DFT results

formula  symmetry  case  functional  computed band gap [eV]  expt.
Lu2ScO2  I4/mmm  -  HSE06 hybrid DFT  0.00  -
Al$_{7}$As$_{4}$Sb$_{3}$  R3  +0.8% [0001] uniaxial strain  DD-RSH-CAM  1.88  Al7As4Sb3 (alloy, F-43m): band gap = 1.64 eV (film, photocurrent spectrum)
C2H6Zn  P21/c  -  evGW0@r2SCAN  6.96  -
Ru4Cu2NiAl7  C2/m  -  HSE06 hybrid DFT  0.00  -
CaCuBi  P4/nmm  -  HSE03  0.00  -
Fe5Al6  Immm  +1% biaxial strain in the (010) plane  PBEsol+DMFT  0.00  -
BaSrCa$_{4}$P$_{2}$As$_{2}$  I4mm  in the BaSrCa$_{4}$P$_{2}$Sb$_{2}$ lattice  DD-RSH-CAM  1.94  -
V$_{2}$SnPt$_{2}$Se$_{10}$  Cm  -  PBEsol+DMFT  0.00  -